MACE-MPA-0 (machine-learned potential) gives MnPt6Ni5 [P2/m] a volume per atom of 13.6 Å^3/atom.
PET-OMat-S (machine-learned potential) predicts that Y5MoWS12 [#5] has a volume per atom of 22.9 Å^3/atom.
Experimentally, Rb2TeCl6 (Fm-3m) has a volume of 29.66 Å³/atom (diffraction). GGA-PBEsol predicts that Rb2TeCl6 [I4/m] has a volume per atom of 29.6 Å^3/atom.
PET-OMat-S (machine-learned potential) predicts that Ba3SrNi2H8 [#38] has a volume per atom of 16.9 Å^3/atom.
GGA-PBEsol gives BeHgS2 [#160] a volume per atom of 19.3 Å^3/atom.
r²SCAN predicts that YHfP2 [#166] has a volume per atom of 20.0 Å^3/atom.
r²SCAN predicts that RuOsTe4 [#10] has a volume per atom of 23.2 Å^3/atom.
r²SCAN predicts that LaRh2P2 [P4/nmm] has a volume per atom of 17.0 Å^3/atom.
GGA-PBEsol gives Pb3Zr2SnO9 [#8] a volume per atom of 14.3 Å^3/atom.
Experiment gives Mo3Si (Pm-3n) a volume of 14.58 Å³/atom (diffraction). MS2 gives A15 Mo3Si [Pm-3n] a volume per atom of 14.5 Å^3/atom.
MACE-MPA-0 (machine-learned potential) gives Pd5Ag3 [Fmmm] a volume per atom of 16.4 Å^3/atom.
PET-OMat-S (machine-learned potential) gives Pb4S3Se [#11] a volume per atom of 27.8 Å^3/atom.
HSE gives Mg3Y4Co2 [#10] a volume per atom of 24.0 Å^3/atom.
r²SCAN predicts that KHgTlTe [#216] has a volume per atom of 34.0 Å^3/atom.
SevenNet-0 (machine-learned potential) predicts that IrNiCuAl3 [P4mm] (remark: doubtful: it relaxed to a cell whose proportions differ from the given one's by over 8%) has a volume per atom of 13.2 Å^3/atom.
DFT-LDA gives Zn4SSePoTe [#82] a volume per atom of 24.8 Å^3/atom.
optPBE-vdW predicts that InAlS3 [#12] has a volume per atom of 24.2 Å^3/atom.
GGA-PBEsol gives La4Fe2AlGaC2 [#139] a volume per atom of 20.5 Å^3/atom.
MACE-MPA-0 (machine-learned potential) gives Ti4Ga5Sn [#83] a volume per atom of 16.5 Å^3/atom.
HSE12 gives SrPdAg [Imma] a volume per atom of 22.3 Å^3/atom.
MACE-MPA-0 (machine-learned potential) gives SnPt3Te8 [#164] a volume per atom of 27.0 Å^3/atom.
SevenNet-l3i5 (machine-learned potential) gives La4Y4BiSb3 [I4mm] a volume per atom of 31.3 Å^3/atom.
r2SCAN+D3(BJ)-ATM+SOC predicts that HfZrS2Te2 [Cm] has a volume per atom of 27.3 Å^3/atom.
r²SCAN predicts that Zr4PtGa [#124] has a volume per atom of 20.4 Å^3/atom.